Calculated properties

compound  space group  case  measured  functional  result
Nb2BAs  P63/mmc  on the lattice of Nb2CAs  -  rSCAN  density of states within about 0.2 eV of the Fermi level 0.266 states/eV per atom
cubic BAs  -  -  volume = 13.63 Å³/atom (diffraction)  DFT (r2SCAN)  volume 13.7 Å³/atom
ZrO<sub>2</sub>  P4<sub>2</sub>/nmc  -  volume = 11.16 Å³/atom (diffraction)  PET-OMat-S (machine-learned potential)  volume 11.6 Å³/atom
CsCl-type OsSi  -  -  -  DFT (PBE)  density of states within about 0.4 eV of the Fermi level 0.167 states/eV per atom
TiP-type ZrAs  P6<sub>3</sub>/mmc  +2% biaxial strain parallel to (0001)  unstrained ZrAs (P63/mmc): volume = 20.16 Å³/atom (diffraction)  DFT (PBEsol)  volume 20.3 Å³/atom
hexagonal close-packed Ag  -  uniaxially strained by +1% along [1-100]  unstrained Ag (P63/mmc): volume = 17.81 Å³/atom (diffraction)  revPBE  volume 18.3 Å³/atom
rock-salt KCl  Fm-3m  at 2 GPa  KCl (Fm-3m) at ambient pressure: Young's modulus = 24 GPa (298 K, forged single crystal), C11 = 40.32 GPa (single crystal, 300 K), C44 = 6.28 GPa (single crystal); KCl (cubic, Fm-3m) at ambient pressure: C12 = 7.11 GPa (single crystal, 298 K); KCl (rocksalt, Fm-3m) at ambient pressure: Poisson's ratio = 0.29; KCl (sylvite, Fm-3m) at ambient pressure: shear modulus = 9.4 GPa (298 K, isotropic average)  PET-OMAD-S (machine-learned potential)  shear modulus (Hill average) 11.31 GPa; Young's modulus (Hill average) 29.89 GPa; elastic constant C11 65.96 GPa; elastic constant C12 8.89 GPa; elastic constant C44 5.39 GPa; Poisson's ratio (Hill average) 0.322
Cd<sub>2</sub>SSe  P-4m2  uniaxially strained by +2% along [001]  -  DFT (PBEsol)  volume 26.6 Å³/atom
Pb<sub>3</sub>CdF<sub>8</sub>  Pm-3m  -  -  DFT (PBEsol)  static permittivity 18.9
Na  P63/mmc  -  volume = 37.81 Å³/atom (5 K, diffraction)  DFT (PBE)  volume 36.8 Å³/atom
PbCdSe<sub>2</sub>  P-4m2  -  -  WC  hole mass (harmonic mean over directions) 0.633 m_e
MgSiS<sub>3</sub>  R-3  -  -  DFT (PBEsol)  static permittivity 14.2